DFT results

orthorhombic Ta$_2$WVC$_4$ (space group Pmm2, orthorhombic) by GGA-PBEsol → enthalpy of formation -0.20 eV per atom
Cs2CaICl3 (space group Immm) by DFT-LDA (remark: doubtful: it includes the strain energy of another functional's geometry) → enthalpy of formation -2.19 eV per atom
W3Ti (space group Pm-3n) by DFT-LDA → enthalpy of formation 0.07 eV per atom
tetragonal Zr$_2$Ni$_2$AlSb (space group I$\bar{4}$2d, tetragonal) by PET-OMat-S (machine-learned potential) → enthalpy of formation -0.68 eV per atom
monoclinic ordered PbS$_{0.75}$Te$_{0.25}$ (space group C2/m, monoclinic) by GGA-PBEsol → enthalpy of formation -0.49 eV per atom
rhombohedral MgZr$_2$N (space group R3m, rhombohedral) by PET-OMat-S (machine-learned potential) → enthalpy of formation -0.90 eV per atom
tetragonal zircon bismuth orthovanadate by GGA-PBEsol → enthalpy of formation -2.05 eV per atom
rhombohedral ordered Sn$_{0.3}$Ge$_{0.6}$Si$_{0.1}$ (space group R3m, rhombohedral) by rev-vdW-DF2 → enthalpy of formation 0.07 eV per atom
GaAl4As5 (space group Imm2) by GGA-PBEsol → enthalpy of formation -0.41 eV per atom
tetragonal molybdenum digermanide by rev-vdW-DF2 → enthalpy of formation -0.14 eV per atom
orthorhombic ordered In$_{0.25}$Al$_{0.75}$P$_{0.75}$Sb$_{0.25}$ (space group Amm2, orthorhombic) by SOGGA → enthalpy of formation -0.22 eV per atom
cubic NbPdCu$_4$ (space group F$\bar{4}$3m, cubic) by r²SCAN → enthalpy of formation -0.10 eV per atom
orthorhombic Ti$_2$MoAl (space group Ama2, orthorhombic) by PET-MAD-S 1.6 (machine-learned potential) → enthalpy of formation -0.27 eV per atom
tetragonal ScFeGa$_5$ (space group P4/mmm, tetragonal) by r2SCAN+rVV10 → enthalpy of formation -0.35 eV per atom
rhombohedral YMgNS (space group R$\bar{3}$m, rhombohedral) by rVV10 → enthalpy of formation -1.30 eV per atom
rhombohedral ordered Mg$_{0.4}$Cd$_{0.2}$Zn$_{0.4}$Se (space group R3m, rhombohedral) by PET-OMat-S (machine-learned potential) → enthalpy of formation -0.89 eV per atom
triclinic In$_2$Bi$_3$SbTe$_2$ (space group P1, triclinic) by DFT-LDA (remark: doubtful: it includes the strain energy of another functional's geometry) → enthalpy of formation -0.11 eV per atom
monoclinic Ca$_4$PNBr$_2$ (space group P2/m, monoclinic) by mBEEF → enthalpy of formation -1.62 eV per atom
AgBGeO4 (space group I-4) by MS2 (remark: doubtful: it includes the strain energy of another functional's geometry) → enthalpy of formation -1.51 eV per atom
rhombohedral CaZn$_3$Se$_4$ (space group R3m, rhombohedral) by PBEsol+D3(BJ) (remark: doubtful: it includes the strain energy of another functional's geometry) → enthalpy of formation -0.80 eV per atom
monoclinic magnesium metavanadate (space group C2/m, monoclinic) by AM05 → enthalpy of formation -2.57 eV per atom; vs expt.: formation enthalpy -2200 kJ/mol (298 K, Kubaschewski's thermochemical tables)
monoclinic W$_3$Te$_5$O (space group Cm, monoclinic) by r²SCAN (remark: doubtful: it includes the strain energy of another functional's geometry) → enthalpy of formation -0.30 eV per atom
trigonal Ba$_3$SeTe$_2$ (space group P$\bar{3}$m1, trigonal) by MS0 → enthalpy of formation -2.06 eV per atom
trigonal ordered Ge$_{0.5}$Sn$_{0.5}$S$_{1.5}$Te$_{0.5}$ (space group P3m1, trigonal) by rVV10 → enthalpy of formation -0.20 eV per atom